Calculated properties

CsNO2 (cesium nitrite) (space group Imm2) was studied in SevenNet-0 (machine-learned potential) (remark: without LO-TO splitting), where its top zone-centre optical mode equals 1281 cm^-1.
Within PBEsol, Cd7S2Se3Te2 (space group R3m) is found to have a V/N of 28.7 Å^3/atom.
BaSrZnWO6 (space group F-43m) was studied in r2SCAN, where its computed electronic band gap equals 3.38 eV. Experimentally, BaSrZnWO6 (Fm-3m) has a band gap of 3.5 eV (powder, 295 K, diffuse reflectance).
LaGeN2F (space group Cmcm) (-2.4% axial strain in the [100] direction) was studied in HSE06, where its maximum distance from F to its first-shell neighbors equals 3.204 angstrom and its mean transverse strain ε_trans equals 0.421 %.
AgAlO2 (space group P63/mmc) (+2% uniaxial strain along [0001]) was studied in PBEsol+D3(BJ), where its static dielectric constant ε0 equals 11.0.
Within rVV10, As2S2Se (space group R-3m) is found to have a V/N of 22.3 Å^3/atom.
Within MACE-MPA-0 (machine-learned potential), MnPdNi4 (space group F-43m) is found to have a vL (polycrystal) of 5.450 km/s, an isotropic aggregate VS of 2.856 km/s and a θD from elastic constants of 408.9 K.
Within MACE-MPA-0 (machine-learned potential), BaSrZnAsSb (space group Pm) is found to have a VRH shear modulus G of 14.63 GPa, a Hill Young's modulus EH of 37.68 GPa, a highest Gamma-point phonon wavenumber of the calculated cell of 240.3 cm^-1, a ΔH_mix relative to Ba2ZnAsSb (P21/m) and Sr2ZnAsSb (P21/m) of 4.023 meV/atom, a polycrystalline Poisson's ratio ν (Hill average) of 0.287 and a vL (polycrystal) of 3.198 km/s.